compound, symmetry, case, theory, remark, result, measured
Al₄C₂Si(112̄0), R3̄m, slab thickness = 7.1 Å, GGA-PBE, -, calculated E_gap 0.30 eV, -
Si3C5, P-43m, -, r²SCAN, -, volume per atom 9.2 A^3/atom, -
CoCrSi₂, P2₁, -, r²SCAN, -, total magnetic moment per atom 0.19 Bohr magnetons per atom, -
HfMoN₂, P6̄m2, -, r²SCAN, -, volume per atom 10.7 A^3/atom, -
LaCoSi(100), P4/nmm, slab thickness = 6.0 Å, r²SCAN, -, work function φ 2.84 eV, LaCoSi (P4/nmm): work function 2.7 eV
monoclinic NaOH, P21/m, "(010) surface, 10.1 Å film", GGA-PBEsol, -, surface formation energy 0.41 J/m^2, -
HfZrTi₂N₂(100), Cmmm, slab thickness = 3.5 Å, GGA-PBEsol, -, electronic DOS in a window of about ±0.2 eV centered on the Fermi energy 0.764 states/eV per atom, -
rutile (TiO₂), -, "neutral Ti monovacancy, calculated in a cell of 24 atoms", mBJ, -, total magnetization of the cell 4 Bohr magnetons; largest atomic spin magnetic moment 1.044 Bohr magnetons, -
Li₄Zn₄As₃P, P4̄3m, -, r²SCAN, doubtful: it includes the strain energy of another functional's geometry, ΔE_mix vs. F4̄3m LiZnP and F4̄3m LiZnAs 3.460 meV per atom, -
monoclinic ZrO₂(010), P2₁/c, slab thickness = 5.2 Å, LDA, -, EA 1.95 eV, ZrO2 (phase not stated): electron affinity 2.07 eV
theta-Al2Cu, I4/mcm, "(101) surface, 7.5 Å film", r²SCAN, -, work function φ 4.58 eV, -
Pb4S3Se, R-3m, "(11-20) surface, 6.4 Å film", GGA-PBE, -, E_vac − E_VBM 4.29 eV, -
Nb₃V(100), Pmma, slab thickness = 6.4 Å, r²SCAN, -, work function φ 3.74 eV, -
In₂AsSb, P4̄m2, -, GGA-PBE, -, calculated E_gap 0.00 eV, "InAs0.50Sb0.50 (alloy, zinc blende, F-43m): band gap 0.11 eV (film, 5 K, magneto-infrared transmission)"
CuIn₅S₄Se₄, Cmm2, -, GGA-PBE, -, a-axis length 8.068 Å; cell length b 8.306 Å; unit cell dimension c 11.48 Å, -
WSeTe, R3m, "sheet, 2 layers", PBE+D3(BJ), -, mean distance to the closest neighbouring atom 2.605 Å; distance between the outermost atomic planes 10.14 Å; mean interlayer spacing ⟨d⟩ 6.626 Å, -
GaS, P63mc, "sheet, 1 layer", PBE+D3, -, E_vac − E_VBM 6.31 eV, GaS (P63/mmc): ionisation energy 6.5 eV (ultraviolet photoemission in ultrahigh vacuum)
WMoCuAl₅, P4/mmm, "Ge-for-Al substitution (next to 6 Al, 2 Cu, 2 Mo and 2 W), 20% Ge doping", GGA-PBEsol, -, unit cell dimension c 8.133 Å; average distance from the impurity site to the 12 nearest atoms 2.762 Å; atomic volume change ΔΩ/Ω0 -0.012 %, -
PbSi2C3, Imm2, "(100) surface, 4.9 Å film", PET-OMat-S (machine-learned potential), -, surface formation energy 1.81 J/m^2, -
orthorhombic CsAgCl₂, -, -, GGA-PBE, -, calculated E_gap 2.34 eV, "band gap 4.17 eV (powder, UV-vis absorption)"
rhombohedral graphite (C), -, "two-dimensional structure, 2 ML", MS2, doubtful, work function φ 4.07 eV, "C (graphene): work function 4.5 eV (monolayer, pristine, undoped)"
kawazulite (Bi₂Te₂Se), -, "two-dimensional structure, 3 ML", PBE+D3, -, EA 4.62 eV, -
stannite Cu₂MnSnS₄, I4̄2m, "Mg-for-Cu substitution, 25% Mg doping", revTPSS, -, electronic DOS in a window of about ±0.4 eV centered on the Fermi energy 0.200 states/eV per atom; spin polarization near the Fermi level -31.36 %; total magnetization of the cell 9.063 Bohr magnetons; largest atomic spin magnetic moment 4.128 Bohr magnetons, -
CaH₁₂O₆I₂, P321, "Se-for-I substitution, 1 out of 4", GGA-PBEsol, -, total magnetization of the cell 0.999 Bohr magnetons; largest atomic spin magnetic moment 0.436 Bohr magnetons, -